DFT results

Within DFT-PBE, ordered Zr0.5Hf0.5Si (Pmmm) (cell parameters taken from ZrTiSi2) is found to have a mean carrier speed at the Fermi energy of 5.524 10⁵ m/s.

ordered Sc0.5Ga0.5N (P4/mmm) (cell parameters taken from ScInN2) was studied in PET-OMAD-S (machine-learned potential), where its bulk modulus B0 equals 108 GPa.

Within DFT-PBEsol, LiMnSb2 (P4/nmm) (cell parameters taken from MgMnSb2) is found to have a mean nearest-neighbour distance of 2.834 Å and a mean bond length between the Li site and its 12 nearest neighbours of 3.165 Å.

C4Pb5Si3 (Pm) was studied in DFT (LDA), where its average DOS within approximately ±0.4 eV of the Fermi level equals 0.293 states/eV per atom.

ceria (CeO2) (Fm-3m) (-2% [110] uniaxial strain) was studied in DFT-PBE, where its wavenumber of the lowest-lying optical phonon at the Brillouin zone centre (negative if imaginary) equals 252.3 cm⁻¹.

cubic PbZrO3 (Pm-3m) was studied in rVV10, where its average volume per atom equals 14.8 Å3/atom. In the lab, PbZrO3 (Pbam) shows a volume of 14.27 Å³/atom (100 K, diffraction).

Within DFT-PBE, In3AlP3Sb (Amm2) is found to have an average volume per atom of 27.2 Å3/atom.

Within DFT (LDA), MgCdF4 (Cmmm) (+1.5% biaxial strain in the (010) plane) (remark: without LO-TO splitting) is found to have a highest phonon wavenumber at q = 0 (without LO–TO splitting) of 499 cm⁻¹.

CGe2Pb3 (P3m1) was studied in DFT-PBEsol, where its elastic stiffness constant C33 equals 92.52 GPa and its elastic stiffness constant C44 equals 19.76 GPa.

alpha-SnO (P4/nmm) (-2.25% biaxial strain in the (001) plane, other dimensions held) was studied in PBE+D3, where its calculated VBM–CBM gap equals 0.00 eV. In the lab, unstrained SnO (P4/nmm) shows a band gap of 0.7 eV (indirect, optical absorption).

Within RPBE, cubic diamond (C) (remark: without LO-TO splitting) is found to have a highest phonon wavenumber at q = 0 (without LO–TO splitting) of 1282 cm⁻¹. In experiments on C (Fd-3m), the highest zone-centre phonon is 1332 cm⁻¹ (diamond, single crystal, T2g, Raman).

Within DFT-PBE, Ag3Au3Cu2 (P-4m2) (+3% (001) biaxial strain) is found to have a strain energy per atom of 6.958 meV per atom and a mean in-plane normal stress in the tension-positive convention of 1.940 GPa.

PtSe4Sn (P2/m) (+0.5% (100) biaxial strain) was studied in rev-vdW-DF2, where its average DOS within approximately ±0.2 eV of the Fermi level equals 0.103 states/eV per atom, its strain energy per atom equals 0.431 meV per atom and its mean in-plane normal stress in the tension-positive convention equals 0.577 GPa.

Within optB86b-vdW, Ni2Pt (Immm) (uniaxially strained by -3% along [100], zero transverse strain) is found to have an average DOS within approximately ±0.2 eV of the Fermi level of 1.503 states/eV per atom, a mean carrier speed at the Fermi energy of 2.716 10⁵ m/s, a spin polarization around the Fermi energy of -64.54 % and a largest on-site spin moment of 0.651 μ_B.

CoNiSi6Ti (P3m1) (+1% [1-100] uniaxial strain) was studied in DFT-PBEsol, where its strain energy per atom equals 0.540 meV per atom and its uniaxial tensile stress (negative in compression) equals 1.435 GPa.

BiFe2O6Ti (R3) was studied in PET-OMat-S (machine-learned potential) (remark: without LO-TO splitting), where its highest phonon wavenumber at q = 0 (without LO–TO splitting) equals 611 cm⁻¹.

Within rev-vdW-DF2, GeSb2Te4 (R3m) is found to have an enthalpy of formation of -0.11 eV/atom. In experiments on GeSb2Te4 (phase not stated), the formation enthalpy is -92 kJ/mol.

Within PET-OMat-S (machine-learned potential), ordered Hf0.5Ti0.5Si (Pmm2) is found to have an enthalpy of formation of -0.49 eV/atom.

Within DFT-PBEsol, Fe2MnNi9 (P4/mmm) is found to have an enthalpy of formation of -0.10 eV/atom.

Within DFT-PBE, LiMnO2 (P-1) (-4.5% (001) biaxial strain) is found to have an average volume per atom of 8.8 Å3/atom. Measurements on unstrained LiMnO2 (Pmmn) find a volume of 9.17 Å³/atom (diffraction).

Within DFT-PBEsol, Pb2ZrNbO6 (P4/mmm) is found to have an average volume per atom of 13.7 Å3/atom.

Co5La (Cccm) (-1.2% [010] uniaxial strain) was studied in DFT (LDA), where its longest La–neighbour distance in the first coordination sphere equals 3.166 Å and its average strain perpendicular to the loading direction equals 0.472 %.

An atomically thin sheet of GePbS2Se2 (under an in-plane biaxial strain of +1.6%) was studied in DFT (LDA), where its work function φ equals 6.24 eV.

Within PBE+D3, AsGaLa (I-4m2) is found to have a calculated VBM–CBM gap of 0.00 eV.